Within derived from the study of a defect (r²SCAN, against HSE06's band edges), and from the study of self-trapping (r²SCAN, with the carrier's self-interaction removed), Bi7Ta3O18 (P1) is found to have an energy cost of replacing a hole with a proton of -1.05 eV.
Within r2SCAN, the neodymium copper germanide Nd₃CuGe₂ (Pnma) is found to have an enthalpy of formation of -0.77 eV per atom.
Within r2SCAN, the helium interstitial (Heᵢ) in β-ZrSi (remark: in a cell of 16 atoms) is found to have a binding energy of a single interstitial He atom of -3.60 eV and a V(host + one He atom) − V(host) of 6.8 Å^3.
petzite Ag₃AuTe₂ was studied in HSE06, where its calculated direct band gap equals 0.59 eV. In the lab, it shows a band gap of 0.58 eV (cubic petzite, powder, 300 K, UV-Vis-NIR diffuse reflectance).
A dilute Co dopant in Ti₂InN MAX phase was studied in LDA, where its enthalpy of solution of Co equals 0.27 eV, its heat of solution of cobalt at its solubility limit equals 0.78 eV and its Co solute misfit volume ΔV equals -6.6 Å^3.
KPbIO₆ (P312) was studied in r2SCAN, where its ρ equals 5.16 g/cm³, its energy relative to competing phases equals 14 meV atom⁻¹ and its cohesion energy equals 3.29 eV per atom.
A (001) slab of zirconium molybdenum nitride Zr₂MoN₂ (P4/nmm) was studied in r2SCAN, where its vacuum work function equals 1.54 eV.
Within r2SCAN, the (02-21) surface of Mg2RhZn3 (R-3m) is found to have a specific surface energy of 1.32 J m⁻².
The (010) surface of SrLaInO4 (Pca21) was studied in r2SCAN, where its specific surface energy equals 0.89 J m⁻².
FeSbO₄ (Cmmm) was studied in r²SCAN+U, where its volume equals 11.1 A^3/atom.
Within LDA, a neutral In vacancy in Ti3NbIn2N2 (P3m1) (In-rich) is found to have a formation energy of 1.69 eV.
A (10-17) slab of sodium thallium oxide NaTlO₂ (R-3m) was studied in r2SCAN, where its specific surface energy equals 0.70 J m⁻².
the thorium uranium carbide ThUC₂ (R-3m) was studied in r2SCAN, where its shear modulus μ equals 74 GPa and its Young's modulus equals 189 GPa.
Within r2SCAN, a (10-10) slab of Cr-Mn-Ga compound Cr₂Mn₃Ga (P-3m1) is found to have a specific surface energy of 1.69 J m⁻².
Within optB86b-vdW, InSbS₄ (P2/m) is found to have a volume of 22.9 A^3/atom.
Within r2SCAN, a (110) slab of Fe-Co-Al compound Fe₃Co₄Al (Im-3m) is found to have a specific surface energy of 2.64 J m⁻².
Within r2SCAN, the Y-Mn-Ni compound Y₃MnNi₈ (R3m) is found to have a magnetization M of 0.45 μB/atom.
Within r²SCANh, Be15CdSi16As16P16 (P1) is found to have a calculated band gap with SOC of 1.74 eV, a ρ of 3.45 g/cm³ and an energy relative to competing phases of 17 meV atom⁻¹.
the titanium selenide Ti₇Se (Fm-3m) was studied in r2SCAN, where its elongation of the equilibrium crystal shape equals 1, its equilibrium crystal shape (ECS) flatness equals 1, its largest {hkl} Wulff area fraction equals 32 %, its mean specific surface energy of the Wulff polyhedron equals 1.66 J m⁻², its formation energy of a 5 nm nanoparticle equals 0.076 eV per atom and its sphericity of the Wulff shape equals 0.97.
the zirconium nitride Zr₆N (P-31m) (ion: O, by: interstitial, directions: 1) was studied in a learned potential (on structures that it relaxed and DFT didn't), where its ML-potential diffusion barrier for interstitial oxygen along the most favourable path equals 1.88 eV.
Within r2SCAN, the strontium aluminum selenide SrAl₂Se₄ (Cccm) is found to have a magnetization M of 0.00 μB/atom.
A (001) slab of barium hafnium oxide Ba₂HfO₄ (I4/mmm) was studied in r2SCAN (remark: on (001), with the saddle 0.92 eV below the gas), where its dissociative adsorption barrier of gas-phase H₂O with the functional used in this calculation equals 0.00 eV.
La3AlC3 (P21/c) was studied in r2SCAN, where its bulk modulus B_0 equals 68 GPa.
the Sr-La-Pt compound SrLaPt (Pmmn) was studied in r²SCAN+rVV10, where its volume equals 36.6 A^3/atom.
Within HSE06, Ag24CuSb7O32 (P1) is found to have a calculated band gap E_g of 0.68 eV.
Li2BaSiTe4 (I-42m) was studied in HSE06+D3, where its volume equals 29.2 A^3/atom.
Ca₂MnSi₂O₇ (P-42₁m) was studied in HSE06, where its calculated band gap E_g equals 4.52 eV.
CdZnGe₂P₄ (I-4) was studied in r²SCAN+rVV10, where its ρ equals 4.43 g/cm³, its energy relative to competing phases equals 12 meV atom⁻¹ and its cohesion energy equals 3.37 eV per atom.
the Th-Ni compound ThNi₂ (Cmmm) (NM calculation) was studied in r2SCAN, where its calculated band gap E_g equals 0.00 eV.
Within r²SCAN+U, the barium titanium oxide Ba₂Ti₅O₉ (Pmm2) is found to have a ρ of 5.49 g/cm³ and an energy relative to competing phases of 40 meV atom⁻¹.
Within r2SCAN, Gd2SiO5 (Pnma) is found to have a ρ of 6.81 g/cm³, an energy relative to competing phases of 90 meV atom⁻¹ and a cohesion energy of 6.84 eV per atom. In experiments on Gd2SiO5 (P21/c), the density is 6.71 g/cm³ (Ce-activated scintillator).
Within r2SCAN, the indium aluminum selenide InAlSe₂ (I4/mcm) is found to have an enthalpy of formation of -0.80 eV per atom.